{"formula": "Hg5S3Te2", "sg": "I4/mmm", "xc": "LDA", "calculated density [g/cm3]": 9.820, "mean nearest-neighbor separation [Å]": 2.666, "unit-cell parameter a [Å]": 4.048, "lattice parameter c [Å]": 27.95, "mean distance d_avg of the 6 nearest atoms from the Hg site [Å]": 2.840}
{"formula": "CrGeTe3", "sg": "R-3", "xc": "rev-vdW-DF2", "calculated density [g/cm3]": 6.053, "mean nearest-neighbor separation [Å]": 2.610, "unit-cell parameter a [Å]": 6.889, "lattice parameter c [Å]": 20.32, "mean distance d_avg of the 4 nearest atoms from the Ge site [Å]": 2.572, "measured": "density = 6.091 g/cm³ (trigonal, 293 K, calculated from X-ray cell), a = 6.826, c = 20.531 Å (layered rhombohedral, hexagonal setting, powder XRD)"}
{"formula": "aluminum antimonide (AlSb)", "sg": "Immm, orthorhombic", "xc": "PBE", "calculated density [g/cm3]": 5.292, "mean nearest-neighbor separation [Å]": 2.852, "unit-cell parameter a [Å]": 3.359, "b lattice parameter [Å]": 4.871, "lattice parameter c [Å]": 5.704, "mean distance d_avg of the 8 nearest atoms from the Al site [Å]": 3.032, "measured": "AlSb (F-43m): density = 4.26 g/cm³ (300 K)"}
{"formula": "FeMo2", "sg": "P-3m1", "case": "P-3m1 order with 42% unlike pairs", "xc": "PBEsol", "calculated density [g/cm3]": 9.802, "mean nearest-neighbor separation [Å]": 2.596, "unit-cell parameter a [Å]": 4.278, "lattice parameter c [Å]": 5.297}
{"formula": "MnFe2Co9 intermetallic", "sg": "P4/mmm, tetragonal", "xc": "PBE", "calculated density [g/cm3]": 8.646, "mean nearest-neighbor separation [Å]": 2.504, "unit-cell parameter a [Å]": 3.548, "lattice parameter c [Å]": 10.64, "mean distance d_avg of the 12 nearest atoms from the Co site [Å]": 2.508}
{"formula": "molybdenum tungsten oxide (MoWO4)", "sg": "P-6m2, hexagonal", "xc": "rev-vdW-DF2", "calculated density [g/cm3]": 8.252, "mean nearest-neighbor separation [Å]": 2.044, "unit-cell parameter a [Å]": 2.825, "lattice parameter c [Å]": 10.01, "mean distance d_avg of the 3 nearest atoms from the O site [Å]": 2.044}
{"formula": "TaCo2 intermetallic", "sg": "Fd-3m, cubic", "xc": "PBEsol", "calculated density [g/cm3]": 13.57, "mean nearest-neighbor separation [Å]": 2.482, "unit-cell parameter a [Å]": 6.638, "mean distance d_avg of the 16 nearest atoms from the Ta site [Å]": 2.782, "measured": "a = 6.72 Å (β, C15 Cu2Mg type, high-temperature phase); TaCo2 (α, MgZn2 type, P63/mmc): density = 12.73 g/cm³ (X-ray density, X-ray diffraction)"}
{"formula": "Pd4GePb", "sg": "P-6m2, hexagonal", "xc": "PBEsol", "calculated density [g/cm3]": 12.12, "mean nearest-neighbor separation [Å]": 2.627, "unit-cell parameter a [Å]": 4.461, "lattice parameter c [Å]": 5.611, "mean distance d_avg of the 11 nearest atoms from the Pb site [Å]": 2.822}
{"formula": "indium gallium sulfide (InGa3S4)", "sg": "P3m1, trigonal", "xc": "PBE+D3(BJ)", "calculated density [g/cm3]": 4.161, "mean nearest-neighbor separation [Å]": 2.393, "unit-cell parameter a [Å]": 3.658, "lattice parameter c [Å]": 15.58, "mean distance d_avg of the 3 nearest atoms from the S site [Å]": 2.393}
{"formula": "Ga2AlP2Sb", "sg": "P3m1, trigonal", "xc": "PBE", "calculated density [g/cm3]": 4.086, "mean nearest-neighbor separation [Å]": 2.431, "unit-cell parameter a [Å]": 4.055, "lattice parameter c [Å]": 9.991, "mean distance d_avg of the 4 nearest atoms from the P site [Å]": 2.435}
{"formula": "barium lead oxide (Ba2PbO4)", "sg": "Pbam, orthorhombic", "xc": "PBEsol", "remark": "doubtful", "calculated density [g/cm3]": 7.383, "measured": "Ba2PbO4 (tetragonal, I4/mmm): density = 7.34 g/cm³"}
{"formula": "lead zirconium hafnium oxide (Pb2ZrHfO6)", "sg": "Pmm2, orthorhombic", "xc": "PBEsol", "calculated density [g/cm3]": 9.074, "mean nearest-neighbor separation [Å]": 2.130, "unit-cell parameter a [Å]": 4.109, "b lattice parameter [Å]": 8.221, "lattice parameter c [Å]": 4.226, "mean distance d_avg of the 5 nearest atoms from the Hf site [Å]": 2.053}
{"formula": "TaNb3As2Sb2", "sg": "Pmm2, orthorhombic", "xc": "r2SCAN", "calculated density [g/cm3]": 9.107, "mean nearest-neighbor separation [Å]": 2.683, "unit-cell parameter a [Å]": 3.569, "b lattice parameter [Å]": 3.577, "lattice parameter c [Å]": 12.18, "mean distance d_avg of the 6 nearest atoms from the Sb site [Å]": 2.776}
{"formula": "WMo3N2", "sg": "Imm2", "xc": "r2SCAN", "calculated density [g/cm3]": 11.39, "mean nearest-neighbor separation [Å]": 2.115}
{"formula": "hexagonal close-packed Sn", "xc": "r2SCAN", "calculated density [g/cm3]": 7.294, "mean nearest-neighbor separation [Å]": 3.321, "unit-cell parameter a [Å]": 3.418, "lattice parameter c [Å]": 5.342, "mean distance d_avg of the 12 nearest atoms from the Sn site [Å]": 3.369, "measured": "Sn (phase not stated): density = 7.3 g/cm³ (293 K, higher of two allotrope values)"}
{"formula": "tungsten vanadium nitride (WVN2)", "sg": "P6_3/mmc, hexagonal", "xc": "PBE", "calculated density [g/cm3]": 11.54, "mean nearest-neighbor separation [Å]": 2.105, "unit-cell parameter a [Å]": 2.800, "lattice parameter c [Å]": 11.14, "mean distance d_avg of the 6 nearest atoms from the V site [Å]": 2.076}
{"formula": "In6AlN5As2", "sg": "R3m", "xc": "PBEsol", "calculated density [g/cm3]": 6.260, "mean nearest-neighbor separation [Å]": 2.205, "unit-cell parameter a [Å]": 3.607, "lattice parameter c [Å]": 66.08, "mean distance d_avg of the 4 nearest atoms from the N site [Å]": 2.174}
{"formula": "WGe", "sg": "P213", "xc": "PBEsol", "calculated density [g/cm3]": 14.01, "mean nearest-neighbor separation [Å]": 2.489, "unit-cell parameter a [Å]": 4.955, "mean distance d_avg of the 13 nearest atoms from the W site [Å]": 2.835}
{"formula": "magnesium thallium antimonide (Mg4TlSb)", "sg": "R-3m, rhombohedral", "xc": "PBEsol", "calculated density [g/cm3]": 4.543, "mean nearest-neighbor separation [Å]": 2.847, "unit-cell parameter a [Å]": 4.771, "lattice parameter c [Å]": 23.55, "mean distance d_avg of the 8 nearest atoms from the Tl site [Å]": 2.852}
{"formula": "zinc mercury sulfide (Zn5HgS6)", "sg": "P3m1, trigonal", "xc": "PBEsol", "calculated density [g/cm3]": 4.947, "mean nearest-neighbor separation [Å]": 2.334, "unit-cell parameter a [Å]": 3.829, "lattice parameter c [Å]": 19.03, "mean distance d_avg of the 4 nearest atoms from the Zn site [Å]": 2.332}
{"formula": "magnesium zinc telluride (MgZn5Te6)", "sg": "R3, rhombohedral", "xc": "PBEsol", "calculated density [g/cm3]": 5.384, "mean nearest-neighbor separation [Å]": 2.636, "unit-cell parameter a [Å]": 7.485, "lattice parameter c [Å]": 21.30, "mean distance d_avg of the 4 nearest atoms from the Te site [Å]": 2.653}
{"formula": "ZnAl2 intermetallic", "sg": "P-3m1, trigonal", "xc": "PBEsol", "calculated density [g/cm3]": 4.239, "mean nearest-neighbor separation [Å]": 2.744, "unit-cell parameter a [Å]": 2.834, "lattice parameter c [Å]": 13.45, "mean distance d_avg of the 12 nearest atoms from the Zn site [Å]": 2.768}
{"formula": "Ni3Sn-type LaAl3", "sg": "P63/mmc", "xc": "PBEsol", "calculated density [g/cm3]": 4.210, "mean nearest-neighbor separation [Å]": 2.868, "unit-cell parameter a [Å]": 6.599, "lattice parameter c [Å]": 4.599, "mean distance d_avg of the 12 nearest atoms from the La site [Å]": 3.254, "measured": "density = 4.12 g/cm³ (X-ray density), a = 6.662, c = 4.609 Å (hexagonal, Mg3Cd type)"}
{"formula": "PtCoGeSi", "sg": "Pmc21", "xc": "PBEsol", "calculated density [g/cm3]": 10.74, "mean nearest-neighbor separation [Å]": 2.306, "unit-cell parameter a [Å]": 3.428, "b lattice parameter [Å]": 6.030, "lattice parameter c [Å]": 5.307, "mean distance d_avg of the 10 nearest atoms from the Co site [Å]": 2.521}